{"compound": "CeLaZn4", "space_group": "Imm2, no. 44", "system": "-1.5% biaxial strain in the (001) plane", "method": "DFT (PBEsol)", "lattice constant a [Å]": 4.481, "lattice constant b [Å]": 7.217, "lattice constant c [Å]": 7.544, "density [g/cm³]": 7.358, "mean distance to the nearest neighbour [Å]": 2.738, "shortest distance from La to its first shell of neighbours [Å]": 3.069}
{"compound": "Al4N3F3", "space_group": "C2, no. 5", "system": "+2% biaxial strain in the (001) plane", "method": "DFT (PBE)", "lattice constant a [Å]": 9.666, "lattice constant b [Å]": 4.729, "lattice constant c [Å]": 5.272, "density [g/cm³]": 3.343, "mean distance to the nearest neighbour [Å]": 1.892, "shortest distance from Al to its first shell of neighbours [Å]": 1.866}
{"compound": "ordered Cd0.75Hg0.25Se0.25Te0.75", "space_group": "R3m, no. 160", "method": "DFT (PBEsol)", "lattice constant a [Å]": 4.535, "lattice constant c [Å]": 44.36, "density [g/cm³]": 6.302, "mean distance to the nearest neighbour [Å]": 2.754}
{"compound": "VPtTe4", "space_group": "P2/m, no. 10", "system": "-1.6% uniaxial strain along [100]", "method": "PBE+D3(BJ)", "lattice constant a [Å]": 5.534, "lattice constant b [Å]": 3.848, "lattice constant c [Å]": 6.875, "density [g/cm³]": 8.580, "mean distance to the nearest neighbour [Å]": 2.690, "shortest distance from Te to its first shell of neighbours [Å]": 2.675}
{"compound": "ordered Sn0.5Si0.5O2", "space_group": "P21, no. 4", "method": "DFT (PBEsol)", "lattice constant a [Å]": 5.250, "lattice constant b [Å]": 8.873, "lattice constant c [Å]": 5.291, "density [g/cm³]": 3.250, "mean distance to the nearest neighbour [Å]": 1.683, "β of the conventional cell [°]": 119.1}
{"compound": "InGa2Al2Sb5", "space_group": "R3m", "system": "-2% biaxial strain in the (0001) plane", "method": "DFT (PBE)", "lattice constant a [Å]": 4.369, "lattice constant c [Å]": 55.21, "density [g/cm³]": 5.006, "mean distance to the nearest neighbour [Å]": 2.690, "shortest distance from Al to its first shell of neighbours [Å]": 2.682, "longest distance from Al to its first shell of neighbours [Å]": 2.701}
{"compound": "MnFePtNi", "space_group": "Pmmm, no. 47", "system": "+2.4% biaxial strain in the (001) plane", "method": "DFT-LDA", "lattice constant a [Å]": 3.671, "lattice constant b [Å]": 3.681, "lattice constant c [Å]": 3.567, "density [g/cm³]": 12.56, "mean distance to the nearest neighbour [Å]": 2.559, "shortest distance from Pt to its first shell of neighbours [Å]": 2.559}
{"compound": "Zn3S2Se", "space_group": "R3, no. 146", "method": "DFT (r2SCAN)", "lattice constant a [Å]": 6.701, "lattice constant c [Å]": 19.05, "density [g/cm³]": 4.561, "mean distance to the nearest neighbour [Å]": 2.351}
{"compound": "Fe6CoPt", "space_group": "P4/mmm, no. 123", "method": "DFT (PBEsol)", "lattice constant a [Å]": 4.043, "lattice constant c [Å]": 5.766, "density [g/cm³]": 10.38, "mean distance to the nearest neighbour [Å]": 2.461}
{"compound": "Li3AgCl3Br", "space_group": "I4mm", "system": "-1% uniaxial strain along [110]", "method": "DFT (PBE)", "lattice constant a [Å]": 5.143, "lattice constant c [Å]": 12.34, "density [g/cm³]": 3.204, "mean distance to the nearest neighbour [Å]": 2.513, "shortest distance from Cl to its first shell of neighbours [Å]": 2.399, "mean transverse strain [%]": 0.412}
{"compound": "TaNbO5", "space_group": "P2/m, no. 10", "method": "DFT (PBEsol)", "lattice constant a [Å]": 3.829, "lattice constant b [Å]": 3.848, "lattice constant c [Å]": 13.00, "density [g/cm³]": 6.134, "mean distance to the nearest neighbour [Å]": 1.924, "β of the conventional cell [°]": 90.67}
{"compound": "TaW2CN2", "space_group": "P3m1", "system": "at 2 GPa", "method": "DFT (r2SCAN)", "lattice constant a [Å]": 3.077, "density [g/cm³]": 13.10, "mean distance to the nearest neighbour [Å]": 1.962, "mean distance from the Ta site to its 4 nearest neighbours [Å]": 2.059}
{"compound": "Lu3Co11B4", "space_group": "P6/mmm, no. 191", "method": "DFT (PBE)", "lattice constant a [Å]": 4.968, "lattice constant c [Å]": 9.720, "measured": "a = 4.982, c = 9.867 Å (Ce3Co11B4 type, 298 K)"}
{"compound": "aluminum antimonide (AlSb)", "system": "at 1.5 GPa", "method": "DFT (r2SCAN)", "lattice constant a [Å]": 6.119, "density [g/cm³]": 4.311, "mean distance to the nearest neighbour [Å]": 2.650, "shortest distance from Sb to its first shell of neighbours [Å]": 2.650, "longest distance from Sb to its first shell of neighbours [Å]": 2.650, "change in volume [%]": -2.486, "measured": "AlSb (F-43m) at ambient pressure: density = 4.28 g/cm³; AlSb (zincblende, F-43m) at ambient pressure: a = 6.136 Å (298 K)"}
{"compound": "HgBa2CuO4", "space_group": "P4/mmm", "system": "+3% biaxial strain in the (001) plane", "method": "DFT-LDA", "lattice constant a [Å]": 3.916, "lattice constant c [Å]": 9.199, "density [g/cm³]": 7.094, "mean distance to the nearest neighbour [Å]": 2.136, "shortest distance from O to its first shell of neighbours [Å]": 1.957, "strain normal to the (001) plane [%]": -2.312, "measured": "unstrained HgBa2CuO4 (Hg-1201, P4/mmm): a = 3.88, c = 9.53 Å (X-ray powder diffraction)"}
{"compound": "half-Heusler MnPtSn", "space_group": "F-43m", "system": "at 3 GPa", "method": "DFT (PBEsol)", "lattice constant a [Å]": 6.069, "density [g/cm³]": 10.96, "mean distance to the nearest neighbour [Å]": 2.628, "shortest distance from Pt to its first shell of neighbours [Å]": 2.628, "longest distance from Pt to its first shell of neighbours [Å]": 2.628, "change in volume [%]": -2.414, "measured": "MnPtSn (F-43m) at ambient pressure: a = 6.264 Å (polycrystal)"}
{"compound": "Co2NiCu2", "space_group": "P3m1, no. 156", "system": "+1.5% uniaxial strain along [0001]", "method": "DFT (PBEsol)", "lattice constant a [Å]": 2.465, "lattice constant c [Å]": 20.60, "density [g/cm³]": 9.305, "mean distance to the nearest neighbour [Å]": 2.448, "shortest distance from Ni to its first shell of neighbours [Å]": 2.435, "longest distance from Ni to its first shell of neighbours [Å]": 2.492}
{"compound": "KLiTe", "space_group": "P4/nmm, no. 129", "system": "+1.5% biaxial strain in the (001) plane", "method": "DFT (PBEsol)", "lattice constant a [Å]": 4.849, "lattice constant c [Å]": 7.550, "density [g/cm³]": 3.248, "mean distance to the nearest neighbour [Å]": 3.062, "shortest distance from Li to its first shell of neighbours [Å]": 2.848, "longest distance from Li to its first shell of neighbours [Å]": 2.848, "measured": "unstrained KLiTe (P4/nmm): a = 4.839, c = 7.717 Å (diffraction)"}
{"compound": "CdO", "space_group": "Fm-3m", "method": "DFT (PBEsol)", "lattice constant a [Å]": 4.686, "density [g/cm³]": 8.287, "mean distance to the nearest neighbour [Å]": 2.343, "measured": "a = 4.695 Å (cubic), density = 8150 kg/m³ (cubic, 298 K)"}
{"compound": "hexagonal mercury oxide", "method": "PBE+D3(BJ)", "lattice constant a [Å]": 3.649, "lattice constant c [Å]": 8.813, "density [g/cm³]": 10.62, "mean distance to the nearest neighbour [Å]": 2.071, "shortest distance from O to its first shell of neighbours [Å]": 2.071, "longest distance from O to its first shell of neighbours [Å]": 2.071, "measured": "a = 3.577, c = 8.681 Å (diffraction), density = 11.14 g/cm³ (trigonal)"}
{"compound": "Nb5Cr4Ni4Ge", "space_group": "I4/mcm, no. 140", "method": "DFT (PBE)", "lattice constant a [Å]": 12.61, "lattice constant c [Å]": 4.940}
{"compound": "Ag4CuAl5", "space_group": "P-6m2", "system": "at 3 GPa", "method": "DFT (PBEsol)", "lattice constant a [Å]": 2.875, "lattice constant c [Å]": 21.37, "density [g/cm³]": 6.840, "mean distance to the nearest neighbour [Å]": 2.685, "shortest distance from Cu to its first shell of neighbours [Å]": 2.536, "longest distance from Cu to its first shell of neighbours [Å]": 2.536}
{"compound": "Ti2InN", "space_group": "P63/mmc, no. 194", "method": "DFT (PBEsol)", "lattice constant a [Å]": 3.054, "lattice constant c [Å]": 13.89, "density [g/cm³]": 6.645, "mean distance to the nearest neighbour [Å]": 2.298, "shortest distance from N to its first shell of neighbours [Å]": 2.079, "longest distance from N to its first shell of neighbours [Å]": 2.079, "measured": "a = 3.07, c = 13.97 Å (hexagonal), density = 6.54 g/cm³ (hexagonal, X-ray density)"}
{"compound": "ordered Ga0.75Al0.25As", "space_group": "I-42m, no. 121", "method": "DFT (r2SCAN)", "lattice constant a [Å]": 5.670, "lattice constant c [Å]": 11.34, "density [g/cm³]": 4.882, "mean distance to the nearest neighbour [Å]": 2.454, "shortest distance from As to its first shell of neighbours [Å]": 2.453, "longest distance from As to its first shell of neighbours [Å]": 2.456}
{"compound": "manganese monoxide (MnO)", "space_group": "R-3m, no. 166", "method": "DFT (PBE)", "lattice constant a [Å]": 3.183, "lattice constant c [Å]": 7.454, "density [g/cm³]": 5.402, "mean distance to the nearest neighbour [Å]": 2.218, "measured": "a = 4.45 Å (NaCl type, rhombohedrally distorted); MnO (manganosite, Fm-3m): density = 5.364 g/cm³"}
{"compound": "ZrNb5CN5", "space_group": "P4mm, no. 99", "system": "+1.6% uniaxial strain along [001]", "method": "DFT (PBEsol)", "lattice constant a [Å]": 3.109, "lattice constant c [Å]": 13.50, "density [g/cm³]": 8.115, "mean distance to the nearest neighbour [Å]": 2.192, "shortest distance from C to its first shell of neighbours [Å]": 2.167, "longest distance from C to its first shell of neighbours [Å]": 2.200}
{"compound": "HfCo5NiGe6", "space_group": "Cmm2, no. 35", "system": "at 15 GPa", "method": "DFT (r2SCAN)", "lattice constant a [Å]": 4.904, "lattice constant b [Å]": 8.429, "lattice constant c [Å]": 7.570, "density [g/cm³]": 10.27, "mean distance to the nearest neighbour [Å]": 2.381, "shortest distance from Hf to its first shell of neighbours [Å]": 2.574}
{"compound": "ordered Sn0.25Ge0.625Si0.125", "space_group": "I-42m, no. 121", "system": "-1% biaxial strain in the (001) plane", "method": "DFT (PBEsol)", "lattice constant a [Å]": 5.792, "lattice constant c [Å]": 11.88, "density [g/cm³]": 5.238, "mean distance to the nearest neighbour [Å]": 2.481, "shortest distance from Si to its first shell of neighbours [Å]": 2.430, "longest distance from Si to its first shell of neighbours [Å]": 2.430}
{"compound": "FeZnSi2O6", "space_group": "C2/c", "method": "PBE+U", "lattice constant a [Å]": 9.875, "lattice constant b [Å]": 9.420, "lattice constant c [Å]": 5.399, "β of the conventional cell [°]": 111.0}
{"compound": "ordered Cd0.5Zn0.5O", "space_group": "P3m1, no. 156", "system": "-2% biaxial strain in the (0001) plane", "method": "DFT (PBEsol)", "lattice constant a [Å]": 3.312, "lattice constant c [Å]": 5.743, "density [g/cm³]": 6.384, "mean distance to the nearest neighbour [Å]": 2.008, "shortest distance from Cd to its first shell of neighbours [Å]": 2.159, "longest distance from Cd to its first shell of neighbours [Å]": 2.183}
{"compound": "ScMg2Se3F", "space_group": "P-6m2, no. 187", "system": "+1.5% biaxial strain in the (0001) plane", "method": "DFT (PBEsol)", "lattice constant a [Å]": 3.845, "lattice constant c [Å]": 10.10, "density [g/cm³]": 4.489, "mean distance to the nearest neighbour [Å]": 2.573, "shortest distance from Sc to its first shell of neighbours [Å]": 2.220, "longest distance from Sc to its first shell of neighbours [Å]": 2.220}
{"compound": "Pt5InP", "space_group": "P4/mmm, no. 123", "system": "-1% biaxial strain in the (110) plane", "method": "DFT (PBE)", "lattice constant a [Å]": 3.991, "lattice constant c [Å]": 7.006, "density [g/cm³]": 16.69, "mean distance to the nearest neighbour [Å]": 2.548, "shortest distance from In to its first shell of neighbours [Å]": 2.797, "longest distance from In to its first shell of neighbours [Å]": 2.886, "measured": "unstrained Pt5InP (tetragonal 1-5-1 layered structure, P4/mmm): a = 3.947, c = 6.974 Å (300 K, synchrotron powder XRD)"}